Simulation summary

## tetragonal AlNi₂Pd (P4/mmm), at 2.5 GPa
r²SCAN+SOC results
net moment: 0.20 μB/atom

## rhombohedral Al₃VZr₂ (R-3m), uniaxially strained by +1.2% along [0001]
PBEsol results
net moment: 0.06 μB/atom

## rhombohedral CoGaF₆ (R-3)
r2SCAN results
net moment: 0.50 μB/atom

## tetragonal AlNiCo₂ (P4/mmm), at 3 GPa
PBEsol results
net moment: 0.69 μB/atom

## CsCl-type CoSi (Pm-3m)
r²SCAN+SOC results
net moment: 0.46 μB/atom

## D022 VPt3 (I4/mmm), +1% biaxial strain in the (100) plane
BEEF-vdW results
net moment: 0.19 μB/atom
experimental value: unstrained VPt3 (I4/mmm): saturation moment per atom 0.025 μB (4.2 K, high-field magnetization to 150 kOe)

## orthorhombic MnMo₃ (Cmmm)
HSE06 results
net moment: 0.92 μB/atom

## cubic Ni₂Mn (Fd-3m)
HSE06 results
remark: not the ground state
net moment: 1.87 μB/atom